Computed values

formula & space group & case & theory & remark & result & observed \\
\hline
FePtNi2 & R-3m & - & DFT (PBEsol) & - & density of states within about 0.2 eV of the Fermi energy 1.047 states/eV per atom; mean Fermi speed 3.249 10⁵ m/s; spin polarization P close to the Fermi level -63.27 %; largest local spin magnetic moment μ_spin 2.665 Bohr magnetons & - \\
HfN & P63/mmc & - & revPBE & - & density of states within about 0.2 eV of the Fermi energy 0.268 states/eV per atom & - \\
VMoN2 & P4/mmm & - & AM05 & - & density of states within about 0.2 eV of the Fermi energy 0.813 states/eV per atom; mean Fermi speed 3.970 10⁵ m/s & - \\
Ti4Al2CN & P-3m1 & biaxial ε_∥ = -1.5%, (0001) plane & DFT (PBE) & - & density of states within about 0.2 eV of the Fermi energy 0.442 states/eV per atom; strain energy 6.003 meV/atom; mean in-plane stress σ_∥ (positive = tensile) -4.880 GPa & - \\
Sr2AgO4 & I4/mmm & - & revPBE & doubtful & density of states within about 0.2 eV of the Fermi energy 0.138 states/eV per atom & - \\
antiperovskite Co3SnC & Pm-3m & under biaxial strain of +2.4% in the (001) plane, other dimensions fixed & r2SCAN meta-GGA & - & density of states within about 0.2 eV of the Fermi energy 0.397 states/eV per atom; spin polarization P close to the Fermi level -35.25 %; largest local spin magnetic moment μ_spin 1.079 Bohr magnetons & - \\
L21 Ni2MnGa & - & biaxial ε_∥ = +0.5%, (001) plane & DFT (PBE) & - & density of states within about 0.2 eV of the Fermi energy 0.693 states/eV per atom; mean Fermi speed 4.170 10⁵ m/s; spin polarization P close to the Fermi level -32.83 %; largest local spin magnetic moment μ_spin 3.299 Bohr magnetons; strain energy -0.027 meV/atom; mean in-plane stress σ_∥ (positive = tensile) 0.017 GPa & unstrained Ni2MnGa (L2_1 austenite, Fm-3m): ordered moment = 3.84 μB (for Mn, neutron diffraction) \\
SrCaRu2O6 & I-42m & biaxial ε_∥ = +3%, (100) plane & DFT (PBE) & - & density of states within about 0.2 eV of the Fermi energy 0.403 states/eV per atom; spin polarization P close to the Fermi level -55.93 %; largest local spin magnetic moment μ_spin 1.403 Bohr magnetons; strain energy 16.60 meV/atom; mean in-plane stress σ_∥ (positive = tensile) 7.376 GPa & - \\
Ti2CN & P4/mmm & under uniaxial strain of +1.6% in the [100] direction & DFT (PBEsol) & - & density of states within about 0.2 eV of the Fermi energy 0.312 states/eV per atom; mean Fermi speed 6.050 10⁵ m/s; strain energy 3.662 meV/atom; longitudinal stress in uniaxial tension (+) or compression (−) 7.735 GPa & - \\
ZnCdSi & Fmmm & in the CuCdSi lattice & AM05 & - & density of states within about 0.2 eV of the Fermi energy 0.395 states/eV per atom & - \\
YNi2B2C & I4/mmm & uniaxially strained by -3% along [001], zero transverse strain & DFT (PBEsol) & - & density of states within about 0.2 eV of the Fermi energy 0.409 states/eV per atom; strain energy 8.637 meV/atom & - \\
CuPbH3 & Pm-3m & - & WC & - & density of states within about 0.2 eV of the Fermi energy 0.210 states/eV per atom & - \\
CrFeCN & P3m1 & - & DFT (PBE) & - & density of states within about 0.2 eV of the Fermi energy 0.718 states/eV per atom; mean Fermi speed 2.336 10⁵ m/s; spin polarization P close to the Fermi level -18.04 %; largest local spin magnetic moment μ_spin 1.355 Bohr magnetons & - \\
MoN & P63/mmc & biaxial ε_∥ = +1.6%, (0001) plane & DFT (PBEsol) & - & density of states within about 0.2 eV of the Fermi energy 0.393 states/eV per atom; strain energy 11.01 meV/atom; mean in-plane stress σ_∥ (positive = tensile) 10.96 GPa & - \\
Rb2WI6 & Fm-3m & - & r2SCAN meta-GGA & - & density of states within about 0.2 eV of the Fermi energy 1.136 states/eV per atom; modulus of rigidity (Hill average) 5.81 GPa; modulus of elasticity (Hill average) 15.13 GPa; single-crystal elastic constant C11 17.34 GPa; single-crystal elastic constant C12 10.48 GPa; single-crystal elastic constant C44 8.26 GPa & - \\
CsCl-type SnSb & - & - & DFT (PBEsol) & - & density of states within about 0.2 eV of the Fermi energy 0.586 states/eV per atom; energy per atom referenced to the P6/mmm structure 38.54 meV/atom & - \\
Ga4N3P & P3m1 & - & r2SCAN meta-GGA & - & density of states within about 0.2 eV of the Fermi energy 0.050 states/eV per atom & - \\
SrCd2O3 & Cmmm & - & revPBE & doubtful & density of states within about 0.2 eV of the Fermi energy 0.046 states/eV per atom & - \\
C15 ScFe2 & - & - & DFT (PBE) & - & density of states within about 0.2 eV of the Fermi energy 0.759 states/eV per atom; spin polarization P close to the Fermi level 22.96 %; largest local spin magnetic moment μ_spin 1.703 Bohr magnetons & - \\
WN & P63mc & biaxial ε_∥ = -1.2%, (0001) plane & SCAN & - & density of states within about 0.2 eV of the Fermi energy 0.610 states/eV per atom; mean Fermi speed 4.370 10⁵ m/s; strain energy 5.955 meV/atom; mean in-plane stress σ_∥ (positive = tensile) -6.164 GPa & - \\
Ti2TaMoSi4 & Pmm2 & - & DFT-LDA & - & density of states within about 0.2 eV of the Fermi energy 0.470 states/eV per atom & - \\
ZrMo3N4 & P-3m1 & - & DFT-LDA & - & density of states within about 0.2 eV of the Fermi energy 0.389 states/eV per atom & - \\
LiPt & P213 & - & r2SCAN meta-GGA & - & density of states within about 0.2 eV of the Fermi energy 0.557 states/eV per atom & - \\
HfMoCN & R3m & - & DFT (PBE) & - & density of states within about 0.2 eV of the Fermi energy 0.391 states/eV per atom; mean Fermi speed 5.106 10⁵ m/s & - \\
CeHf3Si4 & Pm & uniaxially strained by +1% along [100], zero transverse strain & r2SCAN meta-GGA & doubtful & density of states within about 0.2 eV of the Fermi energy 0.582 states/eV per atom & - \\
B2 RuAl & Pm-3m & - & DFT-LDA & - & density of states within about 0.2 eV of the Fermi energy 0.784 states/eV per atom; mean Fermi speed 5.640 10⁵ m/s & - \\
B1 ScAs & - & - & DFT (PBE) & - & density of states within about 0.2 eV of the Fermi energy 0.136 states/eV per atom; modulus of rigidity (Hill average) 54.22 GPa; modulus of elasticity (Hill average) 134.4 GPa; single-crystal elastic constant C11 192.3 GPa; single-crystal elastic constant C12 32.62 GPa; single-crystal elastic constant C44 41.65 GPa & - \\
Hf2Ti2CN3 & Pmm2 & under biaxial strain of +3% in the (010) plane, other dimensions fixed & DFT (PBE) & - & density of states within about 0.2 eV of the Fermi energy 0.380 states/eV per atom; strain energy 34.60 meV/atom; mean in-plane stress σ_∥ (positive = tensile) 15.73 GPa & - \\
fcc Al & - & biaxial ε_∥ = -1%, (001) plane & DFT (PBEsol) & - & density of states within about 0.2 eV of the Fermi energy 0.381 states/eV per atom; mean Fermi speed 14.85 10⁵ m/s; mean in-plane stress σ_∥ (positive = tensile) -2.019 GPa & - \\
half-Heusler MnPtSn & F-43m & - & PW91 & - & density of states within about 0.2 eV of the Fermi energy 0.615 states/eV per atom; mean Fermi speed 5.119 10⁵ m/s; spin polarization P close to the Fermi level -20.57 %; largest local spin magnetic moment μ_spin 3.621 Bohr magnetons & ordered moment = 3.52 μB (cubic half-Heusler, for Mn, 2 K, powder neutron diffraction) \\
Ti2CuAl & P4/mmm & biaxial ε_∥ = -1%, (001) plane & DFT (PBE) & - & density of states within about 0.2 eV of the Fermi energy 1.010 states/eV per atom & - \\
Pd2AuHg & Fm-3m & - & vdW-DF-cx & - & density of states within about 0.2 eV of the Fermi energy 0.284 states/eV per atom; mean Fermi speed 7.948 10⁵ m/s & - \\